{"formula": "Nb2Ru3Al", "sg": "P4/mmm", "case": "(110) surface, 8.8 Å film", "xc": "r²SCAN+D3(BJ)+SOC", "remark": "doubtful", "DOS within ~0.2 eV of E_F [states/eV per atom]": 0.476}
{"formula": "Cu₂GeSeTe₂", "sg": "Imm2, no. 44", "xc": "PBEsol", "DOS within ~0.2 eV of E_F [states/eV per atom]": 0.239}
{"formula": "SrY3Zn4", "sg": "P4/mmm", "case": "neutral Y vacancy (site 2 of 3), 32-atom cell", "xc": "r²SCAN", "average nearest-neighbor outward relaxation at the defect site [Å]": 0.001, "maximum displacement of a host atom from its unrelaxed position [Å]": 0.276}
{"formula": "PtS2", "sg": "R-3m", "case": "sheet, 3 layers", "xc": "LDA (VWN)", "calculated bandgap [eV]": 0.95, "experiment": "PtS2 (P-3m1): optical gap 1.6 eV (nanostructure, 1 layer)"}
{"formula": "vanadium manganese bromide V₂MnBr₆", "sg": "C2/m, no. 12", "case": "nanosheet, 1 ML", "xc": "SOGGA", "remark": "not the ground state", "conduction band minimum below the vacuum level [eV]": 4.17}
{"formula": "aluminum bismuth selenide AlBiSe", "case": "nanosheet", "xc": "BEEF-vdW", "conduction band minimum below the vacuum level [eV]": 3.38}
{"formula": "Mg₂Cd₂Se₃Te", "sg": "Cm, no. 8", "xc": "HSE06", "unit-cell edge length a [Å]": 14.47, "lattice constant b [Å]": 4.369, "lattice parameter c [Å]": 7.522}
{"formula": "intermetallic La₈AgGa₂", "sg": "C2/m, no. 12", "case": "(010)-oriented surface, 7.7-Å-thick slab", "xc": "HSE06", "workfunction [eV]": 3.01}
{"formula": "tantalum ruthenium arsenide Ta₂Ru₅As", "sg": "Pbam, no. 55", "case": "(100)-oriented surface, 13.5-Å-thick slab", "xc": "SCAN+rVV10", "workfunction [eV]": 4.32}
{"formula": "chromium rhodium carbide Cr₂Rh₂C", "sg": "R-3m, no. 166", "xc": "r²SCAN", "calculated bandgap [eV]": 0.00}
{"formula": "tantalum molybdenum tungsten boride TaMo₃W₄B₄", "sg": "Amm2, no. 38", "xc": "HSE06", "calculated bandgap [eV]": 0.00}
{"formula": "Hf₃Ir₃Co₃AlIn₂", "sg": "Imm2, no. 44", "xc": "HSE06", "formation energy from the elements [eV per atom]": -0.81}
{"formula": "calcium yttrium selenide CaY₂Se₄", "sg": "Imma, no. 74", "case": "P_Se (4-fold site), 1 in every 32 substituted", "xc": "HSE06", "calculated largest spacing between adjacent energy levels near the Fermi level [eV]": 1.389, "calculated gap between the highest occupied and lowest unoccupied levels [eV]": 1.389, "total magnetization of the cell [μB]": 1, "largest local spin magnetic moment μ_spin [μB]": 0.313}
{"formula": "intermetallic Hf₄Zn₂In₅", "sg": "P2/m, no. 10", "xc": "rVV10", "DOS within ~0.4 eV of E_F [states/eV per atom]": 0.437}
{"formula": "titanium nickel phosphide TiNiP", "sg": "Pnma, no. 62", "case": "Pt_Ni, 1 in every 8 substituted", "xc": "PBEsol", "DOS within ~0.4 eV of E_F [states/eV per atom]": 0.661}
{"formula": "intermetallic MgLaPt₂Al₂", "sg": "P-3m1, no. 164", "xc": "MACE-MPA-0 (machine-learned potential)", "G_VRH [GPa]": 34.70, "E_VRH [GPa]": 91.65, "C11 [GPa]": 162.6, "C12 [GPa]": 84.46, "C13 [GPa]": 47.15, "C33 [GPa]": 111.7}
{"formula": "intermetallic IrRhIn₂", "sg": "Fm-3m, no. 225", "case": "(110)-oriented surface, 6.8-Å-thick slab", "xc": "r²SCAN+SOC", "remark": "doubtful", "DOS within ~0.2 eV of E_F [states/eV per atom]": 0.566}
{"formula": "InGa₃Se₃S", "case": "nanosheet", "xc": "r²SCAN", "ionization potential [eV]": 6.19}
{"formula": "gallium aluminum arsenide Ga₄Al₃As₇", "sg": "C2, no. 5", "case": "neutral V_As (site 4 of 4), 56-atom supercell, referenced to the pure elements", "xc": "PET-OMat-S+D3(BJ) (machine-learned potential)", "E_form [eV]": 3.34}
{"formula": "Pt3Sn4", "sg": "C2/m", "case": "(001) surface, 5.4 Å film", "xc": "r²SCAN", "workfunction [eV]": 4.58}
{"formula": "chalcopyrite zinc tin arsenide", "sg": "I-42d, no. 122", "case": "Au_Zn, 1 in every 8 substituted", "xc": "r²SCAN", "unit-cell edge length a [Å]": 5.857, "lattice parameter c [Å]": 11.86, "mean dopant-site bond length (CN = 4) [Å]": 2.517, "volume change per atom [%]": 0.536}
{"formula": "magnesium zirconium titanium oxide MgZrTiO₅", "sg": "Cmc2₁, no. 36", "case": "Sb_Ti, 1 in every 6 substituted", "xc": "r²SCAN", "total magnetization of the cell [μB]": 1, "largest local spin magnetic moment μ_spin [μB]": 0.165}
{"formula": "rubidium mercury indium telluride RbHg₂InTe₄", "sg": "I222, no. 23", "case": "(010)-oriented surface, 8.8-Å-thick slab", "xc": "PBEsol", "conduction band minimum below the vacuum level [eV]": 3.65}
{"formula": "intermetallic ScHfZnIn", "sg": "P4mm, no. 99", "case": "(110)-oriented surface, 6.7-Å-thick slab", "xc": "optB88-vdW", "remark": "doubtful: it includes the strain energy of another functional's geometry", "γ_surf [J/m2]": 1.48}
{"formula": "CaGe2O5", "sg": "Pbam", "case": "Cr substituting for Ge (6-fold site), 1 in 8", "xc": "PBEsol", "ΔE_sub [eV]": -0.30}
{"formula": "intermetallic SrMnSn", "sg": "P4/nmm, no. 129", "case": "neutral V_Sn, 24-atom supercell, referenced to the pure elements", "xc": "SevenNet-l3i5 (machine-learned potential)", "E_form [eV]": 2.37}
{"formula": "Cr3Si-type Mo₃Sn", "xc": "mBEEF", "DOS within ~0.4 eV of E_F [states/eV per atom]": 0.560}
{"formula": "intermetallic MoRuAl", "sg": "I4mm, no. 107", "case": "(110)-oriented surface, 10.4-Å-thick slab", "xc": "r²SCAN", "γ_surf [J/m2]": 2.57}
{"formula": "chalcopyrite copper aluminium diselenide", "case": "Ir_Al, 1 in every 10 substituted", "xc": "LDA", "remark": "doubtful", "total magnetization of the cell [μB]": 0.214, "largest local spin magnetic moment μ_spin [μB]": 0.094}
{"formula": "cesium actinium chloride CsAcCl₄", "sg": "Fd-3m, no. 227", "xc": "PET-MAD-S 1.6 (machine-learned potential)", "Poisson's ratio (Voigt–Reuss–Hill average)": 0.373, "polycrystalline longitudinal sound velocity [km/s]": 2.988, "v_t (polycrystal) [km/s]": 1.345, "Θ_D (elastic) [K]": 138.8}
{"formula": "Pt3Cu", "sg": "R-3m", "case": "(11-20) surface, 6.8 Å film", "xc": "PBEsol", "DOS within ~0.2 eV of E_F [states/eV per atom]": 1.441}
{"formula": "intermetallic LaScZn₈Ga₄", "sg": "C2/m, no. 12", "xc": "r²SCAN", "avg. distance from Sc to its 16 NNs [Å]": 3.264, "avg. distance from La to its 16 NNs [Å]": 3.268}